Task: estimate the PET-OMAD-S (machine-learned potential) result for Ba2AlGaSn2H2 (space group P3m1) (+2.25% uniaxial strain along [0001]).
Answer: mean atomic volume 23.6 Å³/atom

Q: What does mBEEF give for CrFe2AuN (space group P4/mmm) (remark: doubtful)?
A: The mean atomic volume is 12.1 Å³/atom.

Task: estimate the DFT (r2SCAN) result for theta-TaN (space group P-6m2).
Answer: mean atomic volume 10.8 Å³/atom
In the lab, it shows a volume of 10.78 Å³/atom (diffraction).

Task: estimate the PET-OMAD-S (machine-learned potential) result for CuAgGa<sub>2</sub>Se<sub>4</sub> (space group Aem2).
Answer: mean atomic volume 23.0 Å³/atom